Calculated properties

Compound  Space group  System  Method  Volume [Å³ per atom]  experiment
Cs$_{2}$F$_{6}$Pd  P-3m1  -  r²SCAN+D3(BJ)-ATM  18.2  Cs2F6Pd (Fm-3m): volume 20.25 Å³/atom (diffraction)
BeHF  I212121  -  DFT-PBEsol  10.5  -
wolframite-type InNbO$_{4}$  -  -  DFT-HSE06  12.0  volume 11.96 Å³/atom (diffraction)
AuTlBr4  C2/m  -  vdW-DF-C09  29.9  -
orthorhombic PdSi  -  -1.2% uniaxial strain along [001]  DFT-PBEsol  14.5  unstrained PdSi (Pnma): volume 14.51 Å³/atom (diffraction)
HfNi$_{2}$Si$_{2}$  I4/mmm  -  r²SCAN+rVV10  13.2  -
hcp Pb  -  -  PBEsol+D3  28.9  volume 29.31 Å³/atom (diffraction)
AgBa$_{4}$Li$_{3}$P$_{4}$  Imm2  -  DFT-HSE06  25.6  -
1T-HfTe$_{2}$  P-3m1  at 0.5 GPa  HSE06+D3(BJ)  27.7  -
delta-NTi  -  -  TPSS  9.6  volume 9.51 Å³/atom (diffraction)
C$_{2}$Ge$_{3}$La$_{2}$SiW$_{4}$  I4mm  -0.8% uniaxial strain along [110]  PET-MAD-S 1.6 (machine-learned potential)  16.6  -
P$_{2}$Rh$_{2}$Sr  I4/mmm  -  PET-OMAD-S (machine-learned potential)  17.9  -
AlCuNi$_{4}$P  P4/mmm  -  DFT-r2SCAN  11.4  -
Ag$_{2}$AsNbO$_{6}$  P-1  -  SevenNet-l3i5 (machine-learned potential)  15.3  -
HfIn$_{3}$Zr$_{2}$  P4/mmm  -  DFT-HSE06  21.7  -
Cd$_{3}$Hg$_{3}$SeTe$_{5}$  Pmm2  -  DFT-PBEsol  33.3  -